Simulation summary

| Formula | Space group | Case | experiment | Theory | Result |
|---|---|---|---|---|---|
| W4Ag3 | Fmm2 | - | - | r2SCAN+rVV10 | average DOS within approximately ±0.2 eV of the Fermi level 0.568 states/eV per atom |
| TaVO5 | P2/m | at 5 GPa | TaVO5 (Pnma) at ambient pressure: volume 16.19 Å³/atom (diffraction) | LDA | volume 11.4 A^3/atom |
| V₃Sb₂ | R-3m | - | - | PBEsol | volume 17.7 A^3/atom |
| HfZrTiN₃ | P3m1 | uniaxial strain ε = +1.6% along [11-20] | - | AM05 | average DOS within approximately ±0.2 eV of the Fermi level 0.339 states/eV per atom |